Task: estimate the DFT (r2SCAN) result for Cu3Pt (space group R-3m, No. 166).
Answer: density of states within about 0.2 eV of the Fermi level 0.327 states/eV per atom and mean Fermi velocity 8.932 10⁵ m/s

Q: What does TM give for sulvanite-type VCu3Te4?
A: The formation energy is -0.19 eV/atom.

Q: What does HSE06+D3(BJ) give for Zr2HfS2Se4 (space group P3m1, No. 156)?
A: The volume is 22.9 Å³/atom.

Q: What does rev-vdW-DF2 give for Al2SrS2Se2 (space group Cccm, No. 66)?
A: The computed smallest direct gap is 3.300 eV.

Q: What does GFN1-xTB (tight binding) give for 4H-SiC (+1% isotropic strain within the (10-10) plane)?
A: The energy relative to the unstrained cell is 3.157 meV/atom and the mean in-plane stress, positive in tension is 4.427 GPa.

Q: What does SevenNet-l3i5 (machine-learned potential) give for Mg2YSbO6 (space group R-3)?
A: The volume is 12.9 Å³/atom.

Task: estimate the EV93 result for Sr2LaFeO6 (space group Fm-3m) (on the lattice of Ba2LaFeO6).
Answer: magnetic moment 0.30 μB/atom

Task: estimate the HISS result for TiLi (space group P4/nmm).
Answer: computed band gap 0.00 eV

Q: What does HSEsol give for Bi2Cs2O5 (space group P1, No. 1)?
A: The computed smallest direct gap is 2.569 eV.

Task: estimate the DFT (LDA) result for Cu2BaBP (space group I4mm, No. 107).
Answer: density of states within about 0.2 eV of the Fermi level 0.423 states/eV per atom

Q: What does DFT (LDA) give for Sn2Ge2STe2Se (space group Pm)?
A: The formation energy is -0.24 eV/atom.

Task: estimate the DFT-PBEsol result for RuV (space group P4/nmm, No. 129).
Answer: resistivity times mean free path, ρλ (in the basal plane) 6.204 10⁻¹⁶ Ω m² and resistivity times mean free path, ρλ (along c) 11.21 10⁻¹⁶ Ω m²

Q: What does WC give for TiVSi (space group P4/nmm) (-1% uniaxial strain along [100])?
A: The density of states within about 0.2 eV of the Fermi level is 0.536 states/eV per atom.

In experiments on SiP (Cmc21), the formation enthalpy is -62 kJ/mol, or -0.321 eV/atom (298 K, relative to white phosphorus).
Q: What does HSE06+D3(BJ) give for SiP (space group P6_3mc, No. 186)?
A: The formation energy is 0.05 eV/atom.

Task: estimate the DFT (r2SCAN) result for Al3NP2 (space group P6_3mc, No. 186) (2.5 GPa).
Answer: volume 16.4 Å³/atom

Task: estimate the SevenNet-0 (machine-learned potential) result for Mo4NbTi (space group F-43m, No. 216).
Answer: longitudinal speed of sound in a polycrystal 5.080 km/s, transverse speed of sound in a polycrystal 1.740 km/s and elastic Debye temperature 227.6 K

Task: estimate the DFT (r2SCAN) result for Si2CN4 (space group Aea2, No. 41) (-1% isotropic strain within the (001) plane) (remark: without LO-TO splitting).
Answer: highest zone-center phonon 2363 cm-1

Q: What does PBEsol0 give for Ca4BiTe2Br (space group I4/mmm)?
A: The volume is 31.3 Å³/atom.

As measured, PdMn (CuAuI type, P4/mmm) has an ordered moment of 4.4 μB (for Mn, 298 K, neutron diffraction).
Task: estimate the DFT (r2SCAN) result for PdMn (space group Cmmm, No. 65) (remark: not the ground state).
Answer: density of states within about 0.2 eV of the Fermi level 0.411 states/eV per atom, spin polarisation near the Fermi level -32.62 % and largest spin moment on one atom 4.201 μB

Q: What does PET-OMAD-S (machine-learned potential) give for ordered Ga0.75In0.25As0.25Sb0.5P0.25 (space group Pm, No. 6) (remark: without LO-TO splitting)?
A: The highest zone-center phonon is 333 cm-1.

Q: What does DFT (r2SCAN) give for ordered CrTe1.25Se0.75 (space group R3, No. 146)?
A: The volume is 23.1 Å³/atom.

Q: What does PET-OMat-S (machine-learned potential) give for CdIr5 (space group P4/mmm, No. 123)?
A: The lowest optical phonon at the zone centre (negative if imaginary) is 61.89 cm⁻¹.

Q: What does DFT (r2SCAN) give for ordered V5In0.5Ga0.5 (space group C2/m, No. 12) (+2% biaxial (100) strain at constant perpendicular cell length)?
A: The mean distance to the nearest neighbour is 2.544 Å, the shortest distance from Ga to its first shell of neighbours is 2.701 Å and the longest distance from Ga to its first shell of neighbours is 3.159 Å.

In experiments on SrF2 (Fm-3m), the volume is 15.54 Å³/atom (diffraction).
Task: estimate the DFT-PBEsol result for cubic SrF2 (initial structure: Pnma).
Answer: volume 16.0 Å³/atom